## Cs2Pb2Cl5Br [Cmmm]
PET-OMat-S (machine-learned potential) results
bulk modulus: 21 GPa

## beta-CuCl
HSE06+D3(BJ) results
calculated direct gap Eg,dir: 2.438 eV
lab value: CuCl (F-43m): band gap = 3.4 eV (0 K)

## PbSnSSe [R3m], +1% (0001) biaxial strain
PET-MAD-S 1.6 (machine-learned potential) results
cell volume per atom: 27.3 A^3/atom

## BaAlSiH [P3m1], +1% (10-10) biaxial strain
DFT-PBEsol results
lowest optical-branch frequency at the BZ center (negative for an imaginary mode): 141.1 cm⁻¹

## ZnSiN2 [P3m1]
PET-OMat-S (machine-learned potential) results
cell volume per atom: 10.8 A^3/atom

## MgSnO2 [P4mm], at 6 GPa
PBE+D3(BJ) results
remark: doubtful
average electron effective mass: 0.57 m_0

## In2GaAs2Sb [I4mm]
DFT-PBE results
unit-cell parameter a: 4.124 Å
cell parameter along the c axis: 17.22 Å
density ρ: 6.476 g/cm3
avg. NN distance rNN: 2.771 Å

## SiS2 [P21/c], +0.5% (100) biaxial strain
revPBE+D3(BJ) results
cell volume per atom: 21.1 A^3/atom
lab value: unstrained SiS2 (I-42d): volume = 21.34 Å³/atom (diffraction)

## gamma-TiAl [P4/mmm], +2% uniaxial strain along [100]
DFT-PBE results
remark: without LO-TO splitting
highest-frequency Γ mode without LO–TO splitting: 297 cm⁻¹

## stannite Cu2MnSnS4 [I-42m]
DFT-PBE results
electronic density of states near the Fermi level (within about 0.2 eV): 0.116 states/eV per atom
degree of spin polarisation around EF: 18.26 %
maximum local spin moment: 4.114 μ_B
lab value: ordered moment = 4.28 μB (single crystal, for Mn, 2 K, single-crystal neutron diffraction)

## CdSnO3 [C2/m], -2.4% biaxial strain in the (001) plane
DFT-PBEsol results
unit-cell parameter a: 13.61 Å
unit cell dimension b: 3.211 Å
cell parameter along the c axis: 6.500 Å
density ρ: 6.732 g/cm3
avg. NN distance rNN: 2.050 Å
smallest first-neighbour distance of oxygen: 1.959 Å
lab value: unstrained CdSnO3 (perovskite type, Pnma): density = 7.615 g/cm³ (X-ray cell volume)

## MoZrSe4, free-standing 2D crystal, using the MoReSe4 cell parameters
LDA (VWN) results
electronic density of states near the Fermi level (within about 0.2 eV): 0.681 states/eV per atom

## NaLuS2 [R-3m]
DFT-PBE results
density ρ: 4.934 g/cm3
avg. NN distance rNN: 2.756 Å
unit-cell parameter a: 3.906 Å
cell parameter along the c axis: 20.02 Å
average of the 6 shortest interatomic distances from the Na site: 2.915 Å
lab value: a = 3.891 Å (X-ray diffraction)

## C15 TaV2 [Fd-3m]
DFT-r2SCAN results
electronic density of states near the Fermi level (within about 0.2 eV): 1.306 states/eV per atom

## SnGeO4 [Cmmm]
DFT-r2SCAN results
cell volume per atom: 10.7 A^3/atom

## PbMnO3 [P63/mmc]
DFT-r2SCAN results
magnetic moment: 0.60 μB per atom